Calculated properties

Sr2SnO2S2 (space group C2/m) was studied in DFT (PBEsol), where its V/N equals 19.5 Å³/atom.
Within DFT (PBEsol), the (100) surface of La2Ni2Zn intermetallic (space group Immm) (4.3 Å thick film) is found to have an electron work function of 2.93 eV.
Within hybrid DFT (HSE06), a neutral vacant calcium site (Va_Ca) (14-fold site) in calcium platinum boride (CaPt3B) (space group P-31m) (30-atom supercell) is found to have an average DOS within approximately ±0.4 eV of the Fermi level of 0.205 states/eV per atom.
Within hybrid DFT (HSE06), vanadium gallium boride (V5GaB2) (space group I4/mcm) is found to have an average DOS within approximately ±0.4 eV of the Fermi level of 0.391 states/eV per atom.
RuAsSe (space group P2_1/c) was studied in PBEsol0, where its calculated largest gap near E_F equals 1.864 eV and its calculated HOMO-LUMO energy gap ΔE_HL equals 1.864 eV.
Within DFT (PBEsol), a (110) surface slab of mercury zinc sulfide (HgZnS2) (around 8 Å in thickness, indices relative to the ordered structure's axes, outermost S exchanged for Te) is found to have an avg. NN distance r_NN of 2.369 Å, a distance between the outermost atomic planes of 7.449 Å and a distance from a substituted site to the nearest host atom in the film of 2.562 Å.
rubidium rhenium chloride (Rb2ReCl6) (space group Fm-3m) was studied in hybrid DFT (HSE06) (remark: not the ground state), where its cell parameter a equals 10.21 Å, its theoretical density equals 3.557 g/cm³, its avg. NN distance r_NN equals 2.639 Å and its closest atom–atom distance equals 2.360 Å. When Rb2ReCl6 (Fm-3m) is measured, a = 9.868 Å (5 K, powder X-ray diffraction).
The (11-20) surface of potassium sodium mercury bromide (KNaHg2Br6) (space group R-3) (7.1 Å thick film) was studied in r²SCAN+SOC (remark: doubtful: it includes the strain energy of another functional's geometry), where its surface energy equals 0.07 J/m^2.
The (010) surface of zirconium monogermanide (ZrGe) (space group Cmcm) (10.1 Å thick film) was studied in GAM (remark: doubtful: it includes the strain energy of another functional's geometry), where its surface energy equals 1.75 J/m^2.
A neutral vacant bismuth site (Va_Bi) in PtAuBi2 intermetallic (space group R-3m) (28-atom simulation cell, with respect to the elemental phases) was studied in TPSS (remark: doubtful: it includes the strain energy of another functional's geometry), where its E_form equals 0.79 eV.
Within rVV10, a two-dimensional crystal of tin platinum oxide (SnPtO4) (space group C2/m) (3 ML) is found to have a hole effective mass (harmonic mean over directions) of 2.185 m0.
Within rVV10, a two-dimensional crystal of FePb2C6N6 (space group P-3) (1L) is found to have an electron affinity χ of 1.32 eV.
Within r²SCAN+SOC, the (110) surface of Y3PdZn2 intermetallic (space group P4/mmm) (7.5 Å thick film) is found to have an electron work function of 3.42 eV.
A molybdenum dopant on a ruthenium site (Mo_Ru) in ruthenium zinc oxide (Ru2ZnO6) (space group P4_2/mnm) (sublattice concentration 1/8) was studied in DFT (PBEsol) (remark: doubtful: the average over energy may be far from the value at the Fermi level itself, and can even change the other way), where its average DOS within approximately ±0.4 eV of the Fermi level equals 0.539 states/eV per atom.
titanium tantalum antimonide (Ti5TaSb2) (space group P-4m2) was studied in optB88-vdW, where its average DOS within approximately ±0.4 eV of the Fermi level equals 1.392 states/eV per atom.
Within TM, VMoS2Te2 (space group Cm) is found to have an average DOS within approximately ±0.4 eV of the Fermi level of 0.299 states/eV per atom, a spin polarisation near the Fermi level of -34.25 % and a highest spin moment of any atom of 0.759 Bohr magnetons.
Within r²SCAN+D3(BJ), a two-dimensional crystal of copper tin bromide (Cu2SnBr6) (space group R-3) (2 ML) is found to have an energy of cleavage of 0.26 J/m^2.
A titanium dopant on a scandium site (Ti_Sc) in a sheet of scandium selenide (ScSe2) (sublattice concentration 1/12) was studied in r²SCAN+D3(BJ), where its M_tot per cell equals 1 Bohr magnetons and its highest spin moment of any atom equals 0.330 Bohr magnetons.
Within PET-OMat-S (machine-learned potential), a neutral palladium-on-molybdenum antisite defect (Pd_Mo) in MoPd5 intermetallic (space group Cmmm) (in the molybdenum-rich limit, using a cell of 36 atoms) is found to have an E_form of -0.05 eV.
Within DFT (PBEsol), the (010) surface of Pb6Se5 (space group C2/m) (6.3 Å film) is found to have an electron affinity χ of 4.75 eV.
Within DFT (r2SCAN), a germanium dopant on a nitrogen site (Ge_N) (4-fold site) in LaTaN2O (space group P2_1/m) (sublattice concentration 1/12) is found to have a substitution energy E_sub of 4.38 eV.
Within DFT (PBEsol), a neutral Zn-on-Te antisite in Zn2SeTe (space group R3m) (28-atom cell, from the pure elements) is found to have an E_form of 3.29 eV.
Within PBEsol+D3, a two-dimensional crystal of indium gallium telluride (InGa2Te3) (space group Cm) (1L) is found to have a hole effective mass (harmonic mean over directions) of 0.343 m0.
Within DFT (PBEsol), Ni2AuCu (space group P4mm) is found to have a polycrystalline longitudinal elastic wave velocity v_l of 4.551 km/s, a v_t (polycrystal) of 2.057 km/s and a Debye temperature (elastic) of 298.8 K.
A germanium dopant on an aluminum site (Ge_Al) (10-fold site) in PdAl2 intermetallic (space group Pnma) (sublattice concentration 1/16) was studied in rev-vdW-DF2, where its average DOS within approximately ±0.4 eV of the Fermi level equals 0.248 states/eV per atom.
tin tungsten molybdenum sulfide (Sn2WMoS8) (space group P-6m2) was studied in hybrid DFT (HSE06) (remark: doubtful: it includes the strain energy of another functional's geometry), where its ΔE_f equals -0.39 eV per atom.
Within DFT (PBEsol), a (010)-oriented NaTmS2O8 surface (space group P2_1/m) (3.4 Å thick film) is found to have a VBM depth below vacuum of 6.88 eV.
A two-dimensional crystal of In2SSeTe was studied in DFT (r2SCAN) (remark: doubtful), where its electron work function equals 5.28 eV.
TiPdNiSn intermetallic (space group F-43m) was studied in r²SCAN+rVV10, where its ΔE_f equals -0.51 eV per atom.
Ti3W2Zn intermetallic (space group P4/mmm) was studied in WC (remark: doubtful: it includes the strain energy of another functional's geometry), where its ΔE_f equals -0.07 eV per atom.
The (11-20) surface of Ru3Ni intermetallic (space group P-6m2) (6.7 Å thick film) was studied in HISS, where its average DOS within approximately ±0.2 eV of the Fermi level equals 0.663 states/eV per atom.
A tin dopant on a tellurium site (Sn_Te) in stannite-type Cu2CdSiTe4 (sublattice concentration 1/16) was studied in DFT (r2SCAN), where its cell parameter a equals 6.130 Å, its cell parameter along the c axis equals 11.93 Å, its mean dopant-site bond length (CN = 4) equals 2.638 Å and its relative change in volume per atom equals 0.057 %.